Computed values

compound, space group, system, theory, result, experiment
TiSiO4 (110), "Imm2, No. 44", 9.7 Å thick layer, PBEsol, nearest-neighbor distance averaged over all atoms 1.653 angstrom; slab thickness d between the centres of the outermost atoms 9.305 angstrom; min. internuclear distance 1.545 angstrom, -
Hg5SSe2Te2, R3m, "(11-20) surface, 8.8 Å film", PBEsol, E_surf 0.14 J/m², -
ordered Sn0.5Ge0.5O2, "I-4m2, No. 119", "neutral Sn-on-Ge antisite, simulation box of 30 atoms", PBE, average nearest-neighbor outward relaxation at the defect site 0.114 angstrom; max. displacement of host atoms 0.157 angstrom, -
NiCu2Zn, "P4/mmm, No. 123", "neutral Cu monovacancy, 32-atom supercell, elemental reference states", PBE, defect formation enthalpy ΔHf 1.10 eV, -
LaNi2Ge2, "I4/mmm, No. 139", -, PBEsol, lattice constant a 4.154 angstrom; unit-cell edge length c 9.785 angstrom; ρ 7.900 g/cm³; nearest-neighbor distance averaged over all atoms 2.533 angstrom; min. internuclear distance 2.364 angstrom, "a = 4.186, c = 9.904 Å (ThCr2Si2-type body-centred tetragonal, 300 K, powder XRD)"
ordered CdS0.5Te0.5, "Pmn21, No. 31", -, LDA, bulk modulus B0 53 GPa, -
beta-MoB (001), -, 6.1 Å thick layer, LDA, N(E) within ~0.2 eV of EF 0.663 states/eV per atom, -
ordered NbAs0.5P0.5, "Imm2, No. 44", "Ge-for-As substitution, dopant: Ge, 11.1%", PW91, N(E) within ~0.4 eV of EF 0.321 states/eV per atom, -
TiMoN (11-20), "P3m1, No. 156", 7.5 Å thick layer, PBEsol, E_surf 2.92 J/m², -
TaW (100), "Cmmm, No. 65", 9.7 Å thick layer, PBEsol, electron work function 3.35 eV, -
HfZr2TiN4, "I4/mmm, No. 139", "neutral N monovacancy (next to 2 Hf, 2 Ti and 2 Zr), simulation box of 32 atoms", PBEsol, average nearest-neighbor outward relaxation at the defect site 0.054 angstrom; max. displacement of host atoms 0.100 angstrom, -
GaAlNAs, "R3m, No. 160", -, r2SCAN+rVV10, N(E) within ~0.4 eV of EF 0.119 states/eV per atom, -